Computed values

According to GGA-PBEsol, L12 HfPt3 (Pm-3m) (remark: without LO-TO splitting) has a top zone-centre optical mode of 169 cm-1.

At the M06-SX level, 1T-PtS₂ shows a computed band-gap energy of 1.36 eV. In experiments on it, the band gap is 0.95 eV (layer-type structure).

According to GGA-PBEsol, Ta₂AsP (Imm2) has a v_L (polycrystal) of 5.459 km/s, a polycrystalline transverse sound velocity of 3.088 km/s and a Debye temperature Θ_D from the average sound velocity of 403.9 K.

At the r²SCAN level, FeB (P-6m2) (+2.25% biaxial strain in the (11-20) plane) shows an ε_⊥ (normal to the (112̄0) plane) of -1.549 %.

According to GGA-PBEsol, VMoNi₁₀ (P1̄) has a formation energy from the elements of -0.13 eV/atom.

According to GLLB-SC, InAlPSb (Pmm2) (-1% biaxial strain in the (001) plane) has a computed band-gap energy of 0.64 eV.

According to GGA-PBEsol, Mg₂SnGeAs₂P₂ (C2) (remark: doubtful) has a static k value of 13.3.

At the r²SCAN level, TaPd6Al (P4/mmm) shows a cell volume per atom of 14.8 Å³ per atom.

At the HSE level, InLa₂Zn₃Al₄ (P4̄m2) shows an elastic modulus C33 of 130.0 GPa, an elastic modulus C44 of 63.59 GPa, a Hill-averaged Poisson ratio of 0.201, a v_L (polycrystal) of 5.106 km/s, a polycrystalline transverse sound velocity of 3.122 km/s and a Debye temperature Θ_D from the average sound velocity of 372.3 K.

According to r²SCAN, RbLi₂Sb (Amm2) has a cell volume per atom of 31.1 Å³ per atom.

At the GGA-PBEsol level, trigonal BaSi2 (P-3m1) (+1.5% biaxial strain in the (10-10) plane) (remark: without LO-TO splitting) shows a top zone-centre optical mode of 411 cm-1. In the lab, BaSi2 (orthorhombic, Pnma) shows a highest zone-centre phonon of 486 cm⁻¹ (film, Raman microscopy).

At the HSE level, Cd₅S₄Se (R3m) (2 GPa) shows a length of lattice vector a of 4.151 Å, a length of lattice vector c of 50.91 Å, a volumetric mass density of 5.045 g/cm^3, an average nearest-neighbour interatomic distance of 2.531 Å, a shortest center-to-vertex distance in the S coordination polyhedron of 2.516 Å and a largest S–ligand distance in the first coordination shell of 2.531 Å.